First-principles data

Task: estimate the MACE-MPA-0 (machine-learned potential) result for CsK2RbN2O16Br2 (C222).
Answer: energy of formation -0.5 eV per atom

Task: estimate the r2SCAN result for monoclinic ordered PtGe$_{0.5}$Si$_{0.5}$ (Pm) (remark: doubtful: it includes the strain energy of another functional's geometry).
Answer: energy of formation -0.6 eV per atom

Task: estimate the PET-OMAD-S (machine-learned potential) result for monoclinic In$_{2}$AlGaSb$_{4}$ (Pm).
Answer: energy of formation -0.1 eV per atom

Q: What does PBE give for NbAs (I41md)?
A: The energy of formation is -0.7 eV per atom.

Q: What does PBE give for CoNiSi4 (P4/mmm)?
A: The energy of formation is -0.4 eV per atom.

Q: What does PBEsol give for tetragonal TaVC$_{2}$ (P4/mmm)?
A: The energy of formation is -0.5 eV per atom.

Q: What does PBEsol give for tetragonal Pb$_{4}$Hf$_{3}$ZrO$_{12}$ (I4mm)?
A: The energy of formation is -2.6 eV per atom.

Q: What does RPBE+D3 give for monoclinic Ga$_{2}$Al$_{3}$P$_{2}$As$_{3}$ (Cm) (remark: doubtful: it includes the strain energy of another functional's geometry)?
A: The energy of formation is -0.5 eV per atom.

Task: estimate the r2SCAN result for orthorhombic ZrPtSi (Pnma) (remark: doubtful: it includes the strain energy of another functional's geometry).
Answer: energy of formation -1.2 eV per atom

Task: estimate the PBEsol result for rhombohedral ordered PbSe$_{0.2}$Te$_{0.8}$ (R$\bar{3}$m).
Answer: energy of formation -0.4 eV per atom

Task: estimate the RPBE result for rhombohedral GaSc$_{2}$AlO$_{6}$ (R3) (remark: doubtful: it includes the strain energy of another functional's geometry).
Answer: energy of formation -2.7 eV per atom

Q: What does PW91 give for Ti3F6Br5Cl (C2) (remark: doubtful: it includes the strain energy of another functional's geometry)?
A: The energy of formation is -2.3 eV per atom.

Task: estimate the SevenNet-0 (machine-learned potential) result for rhombohedral KLiTaNbO$_{6}$ (R3).
Answer: energy of formation -2.6 eV per atom

Q: What does PET-OMat-S (machine-learned potential) give for orthorhombic Ni$_{2}$PtPd$_{3}$Si$_{3}$ (Amm2)?
A: The energy of formation is -0.6 eV per atom.

Task: estimate the PBE+rVV10L result for Bi2TaNb3Ge4Sb2 (I4mm) (remark: doubtful: it includes the strain energy of another functional's geometry).
Answer: energy of formation -0.2 eV per atom

Q: What does PBE give for cubic AuGaAl (F$\bar{4}$3m)?
A: The energy of formation is -0.3 eV per atom.

Task: estimate the RPBE result for rhombohedral ordered Al$_{1.5}$In$_{0.5}$O$_{3}$ (R3) (remark: doubtful: it includes the strain energy of another functional's geometry).
Answer: energy of formation -2.4 eV per atom

Task: estimate the r2SCAN result for monoclinic Ga$_{2}$AlInO$_{6}$ (Cm) (remark: doubtful: it includes the strain energy of another functional's geometry).
Answer: energy of formation -2.3 eV per atom

Q: What does PET-MAD-S 1.6 (machine-learned potential) give for monoclinic YSc$_{5}$N$_{6}$ (C2/m)?
A: The energy of formation is -2.2 eV per atom.

Task: estimate the PBE+D3(BJ) result for tetragonal BaSr$_{2}$PbO (P4/mmm).
Answer: energy of formation -1.5 eV per atom

Q: What does MACE-MPA-0+D3(BJ) (machine-learned potential) give for monoclinic HfPtSSe$_{3}$ (Pm)?
A: The energy of formation is -0.8 eV per atom.

Task: estimate the RPBE result for CaYScTe2Se2 (P2/m).
Answer: energy of formation -1.6 eV per atom

Task: estimate the PBE result for monoclinic HfZrTi$_{2}$O$_{8}$ (P2) (remark: doubtful: it includes the strain energy of another functional's geometry).
Answer: energy of formation -3.2 eV per atom

Experiment gives ScSb (Fm-3m) a formation enthalpy of -224 kJ/mol, or -1.161 eV/atom (298 K, direct synthesis calorimetry).
Q: What does PBE give for NaCl-type scandium monoantimonide?
A: The energy of formation is -1.0 eV per atom.